First-principles data

* copper silver sulfide (space group Cmcm): GGA-PBEsol lowest ω_opt(Γ) (< 0 if imaginary) 32.88 cm-1
* β-Li3TaO4 (space group C2/c), -2% uniaxial strain along [100]: HSE calculated electronic band gap 6.24 eV; vs measured: unstrained Li3TaO4 (C2/c): smallest direct gap 4.85 eV (diffuse reflectance)
* CuRu2Hf (space group P4/mmm): DFT-LDA ΔE_f -0.20 eV atom⁻¹
* PdSrPO6 (space group P312): TM (remark: doubtful: the average over energy may be far from the value at the Fermi level itself, and can even change the other way) mean density of states in a window of roughly ±0.2 eV centred on E_F 0.605 states/eV per atom
* AlTaSi (space group P2_1/m): CHGNet 0.3.0 (machine-learned potential) average volume per atom 15.6 Å³ per atom
* Mo2Y2O7 (space group Fd-3m), (001) biaxial strain, ε = +1%: HSE calculated electronic band gap 0.00 eV
* Hf2BiKO6 (space group R3): GGA-PBEsol median optical transition energy E_med 6.658 eV, hole effective mass (harmonic mean over directions) 2.148 m_0
* TiHfGe (space group P4/nmm): HSE (remark: doubtful: it includes the strain energy of another functional's geometry) ΔE_f -0.75 eV atom⁻¹
* Al2Cd5 (space group C2/c): GGA-PBEsol ΔE_f 0.11 eV atom⁻¹
* sodium yttrium oxide (space group P6_3/mmc), at 10 gigapascals: DFT-LDA average volume per atom 12.3 Å³ per atom; vs measured: NaYO2 (C2/c) at ambient pressure: volume 13.62 Å³/atom (diffraction)
* ZrPd2Cu (space group I4/mmm): DFT-LDA calculated electronic band gap 0.00 eV
* Sn2FeNb6 (space group P-62m): PET-OMat-S (machine-learned potential) ΔE_f -0.08 eV atom⁻¹
* RhFeSrAs2 (space group C2): DFT-LDA (remark: doubtful: it includes the strain energy of another functional's geometry) ΔE_f -0.76 eV atom⁻¹
* LiLa2RuO6 (space group P21/c), -1% uniaxial strain along [100]: PBEsol+DMFT largest screened d-shell local moment in the paramagnetic phase 2.317 Bohr magnetons, max. instantaneous d moment 2.639 Bohr magnetons
* Cu5Nb3Ti2 (space group P4/mmm): r²SCAN+rVV10 average volume per atom 14.4 Å³ per atom
* CrMnMoO6 (space group P312): r²SCAN (remark: not the ground state) mean density of states in a window of roughly ±0.2 eV centred on E_F 0.213 states/eV per atom, degree of spin polarisation around E_F 99.97 %, largest atomic spin magnetic moment 3.370 Bohr magnetons
* PdPt2NiGe2 (space group P3m1): DFT-LDA (remark: doubtful: it includes the strain energy of another functional's geometry) ΔE_f -0.38 eV atom⁻¹
* Li3Pt3Ca5Sr (space group Cm), at 0.5 gigapascals: r²SCAN a 7.376 Å, unit cell dimension b 12.79 Å, lattice parameter c 7.508 Å, mass per unit volume 4.441 g/cc, avg. NN distance r_NN 2.755 Å, minimum first-shell distance around Li 2.438 Å
* Co5Ti (space group Cm), (010) biaxial strain, ε = +0.75%: EAM (force field) average volume per atom 12.2 Å³ per atom
* SnS (space group Imm2), +1% uniaxial strain along [001]: vdW-DF3-opt1 average volume per atom 24.3 Å³ per atom; vs measured: unstrained SnS (Pnma): volume 24.54 Å³/atom (diffraction)
* InAu4 (space group Imma), at the lattice parameters of Pt4In: HSE03 (remark: doubtful) mean density of states in a window of roughly ±0.2 eV centred on E_F 0.268 states/eV per atom
* TiCoPtAl (space group Pmma), -0.75% uniaxial strain along [010]: vdW-DF-C09 mean density of states in a window of roughly ±0.2 eV centred on E_F 0.640 states/eV per atom
* Ga6S2Se2Te5 (space group C2/m): rev-vdW-DF2 mean density of states in a window of roughly ±0.4 eV centred on E_F 0.219 states/eV per atom
* Rb2Ge2PAs (space group P3m1): GGA-PBEsol isotropic shear modulus μ (Hill approximation) 22.81 GPa, Hill Young's modulus E_H 56.37 GPa, elastic tensor component C11 69.13 GPa, elastic tensor component C12 22.56 GPa, elastic tensor component C13 18.72 GPa
* potassium tetrathioarsenate (space group I-43m), at the lattice parameters of Rb3AsS4: MN12-SX calculated electronic band gap 3.00 eV
* Sc2InS (space group R-3m), +1.5% uniaxial strain along [1-100]: r²SCAN+D3(BJ)-ATM mean density of states in a window of roughly ±0.2 eV centred on E_F 0.482 states/eV per atom, avg. Fermi velocity v_F 4.043 10⁵ m/s, energy relative to the unstrained structure 1.446 meV per atom, uniaxial stress σ (positive in tension) 1.432 GPa
* W2Mo2Ni (space group P1): EAM (force field) bulk modulus B_0 236 GPa
* Mn4C2PSe (space group P-6m2): HSE (remark: doubtful) elastic tensor component C44 52.64 GPa, Poisson's ratio ν_H in the Hill approximation 0.285, longitudinal wave velocity of the polycrystalline aggregate 5.483 km/s, transverse acoustic velocity v_T in polycrystalline form 3.006 km/s, Debye temperature Θ_D from the average sound velocity 419.4 K
* Hf3Pt (space group Cmcm): GGA-PBEsol a 3.243 Å, unit cell dimension b 10.84 Å, lattice parameter c 9.124 Å, mass per unit volume 15.13 g/cc, avg. NN distance r_NN 2.714 Å
* Ge2Te5 (space group C2/m): r²SCAN ΔE_f 0.02 eV atom⁻¹
* LaRuRhPt3 (space group Imma): GGA-PBEsol mean density of states in a window of roughly ±0.4 eV centred on E_F 0.930 states/eV per atom, isotropic shear modulus μ (Hill approximation) 86.44 GPa, Hill Young's modulus E_H 227.3 GPa, Poisson's ratio ν_H in the Hill approximation 0.315, longitudinal wave velocity of the polycrystalline aggregate 4.697 km/s, transverse acoustic velocity v_T in polycrystalline form 2.442 km/s
* CrCs4GeBr12 (space group R-3m), -1.5% strain applied along the [0001] axis: PBEsol+DMFT largest screened d-shell local moment in the paramagnetic phase 2.429 Bohr magnetons, max. instantaneous d moment 2.787 Bohr magnetons